trigonal AlB₂P₂Sb [P3m1], pressure: 10 GPa by PBE+D3(BJ) → atomic volume 15.3 Å³/atom
orthorhombic Zn₅SSe₃Te [Imm2] by PBEsol → atomic volume 22.8 Å³/atom
ReMoO6 [P4/nmm], -4.5% biaxial strain in the (001) plane by r2SCAN → atomic volume 14.3 Å³/atom
Ta5N6 [P63/mcm], +1.6% uniaxial strain along [11-20] by PBE → atomic volume 11.3 Å³/atom [measured: unstrained Ta5N6 (P63/mcm): volume = 10.92 Å³/atom (diffraction)]